Calculated properties

Crystal	Space group	System	experiment	Method	Remark	Result
HfSi5C4Ge2	#156	-	-	SevenNet-0 (machine-learned potential)	-	energy of formation 0.06 eV/atom
orthorhombic ZnSb	#61	uniaxial strain ε = +1% along [100]	unstrained ZnSb (Pbca): volume 24.41 Å³/atom (diffraction)	r²SCAN	-	volume 24.6 Å³/atom
SrCaHf2O6	P4/mmm	-	-	GGA-PBE	-	mean electron mass 0.48 m_e
SrGeS3	#160	-	-	rev-vdW-DF2	-	volume 22.2 Å³/atom
Sc2GeSiO7	#8	-	-	DFT-LDA	doubtful: it includes the strain energy of another functional's geometry	energy of formation -3.15 eV/atom
α-SnCsI3	#221	-	-	LDA (VWN)	-	calculated smallest direct gap 0.358 eV
AgAuPd2	#12	-	-	GGA-PBE	-	energy of formation -0.07 eV/atom
Zn2SSe	#160	-	-	GGA-PBE	without LO-TO splitting	top optical phonon 285 cm-1
Zr4CaSrSn2O12	#139	-	-	DFT-LDA	-	volume 13.8 Å³/atom
CaPbZr2O6	P4/mmm	-	-	GW (G₀W₀@PBE)	-	calculated smallest direct gap 3.417 eV
TaRuAgAl	F-43m	-	-	GGA-PBE	-	volume 16.0 Å³/atom
In6Ga2Te7S	Amm2	at 3 GPa	-	r²SCAN	-	lattice constant a 6.785 Å; lattice constant b 11.52 Å; lattice constant c 11.52 Å; density 6.466 g/cm³; mean distance to the nearest neighbour 2.809 Å; shortest distance from In to its first shell of neighbours 2.493 Å
Zn2Ta	#227	-	-	PET-OMat-S (machine-learned potential)	-	bulk modulus 155 GPa
Sb2Te3	-	2D form, strained -1.5% along both in-plane axes	-	GGA-PBEsol	-	electron affinity 4.03 eV
Co3MnLi4O8	#166	-	-	HSEsol	-	net moment 0.12 μB/atom
WP	#187	-	-	GGA-PBE	-	density of states within about 0.2 eV of the Fermi level 0.399 states/eV per atom; mean Fermi velocity 6.587 10⁵ m/s
Sn2Cu3Ag3	#25	ε_biax = +0.75% in the (001) plane	-	PW91	-	density of states within about 0.2 eV of the Fermi level 0.256 states/eV per atom
B2 MnNi	#221	uniaxial [111] strain of -4.5%, laterally clamped	-	GGA-PBEsol	-	mean distance to the nearest neighbour 2.377 Å; shortest distance from Ni to its first shell of neighbours 2.377 Å; longest distance from Ni to its first shell of neighbours 2.477 Å
PbNaKN2	#115	uniaxial strain ε = +0.75% along [110]	-	CHGNet 0.3.0 (machine-learned potential)	-	energy relative to the unstrained cell 0.446 meV/atom; uniaxial stress, positive in tension 0.624 GPa
NaHgSc2Te4	P4/mmm	-	-	PET-OMAD-S (machine-learned potential)	-	lowest optical phonon at the zone centre (negative if imaginary) -35.88 cm⁻¹
GeSn4C	Cm	-	-	MS2	doubtful: it includes the strain energy of another functional's geometry	energy of formation 0.41 eV/atom
CrWTaC	#164	-	-	PET-MAD-S 1.6 (machine-learned potential)	-	volume 13.1 Å³/atom
cubic FeS2	-	-	-	vdW-DF	-	calculated band gap 0.45 eV
Al3PAsSb	#8	-	-	MACE-MPA-0 (machine-learned potential)	-	bulk modulus 74 GPa